DFT results

## Cl₆Cs₂NaYb in Fm3̄m, biaxially strained by -2.4% in the (001) plane
HSE06 results
remark: 4f levels left out
calculated E_gap: 6.80 eV
measured: Cl6Cs2NaYb (Fm-3m): optical gap 4.12 eV (nanostructure, UV-vis absorption)

## FeNi₄Pd₄ in C2/m
PBEsol results
near-Fermi-level density of states (DOS, window half-width ≈ 0.2 eV): 1.140 states/eV per atom
spin polarisation in the vicinity of the Fermi level: -71.38 %
maximum atom-resolved spin moment: 3.119 μ_B

## CrTiSiC3 in P3m1
MS-PBEl results
ΔHf: 0.13 eV atom⁻¹

## LaScAl2O6 in P-3m1, +0.5% uniaxial strain along [11-20]
r2SCAN results
mean atomic volume: 11.9 Å3/atom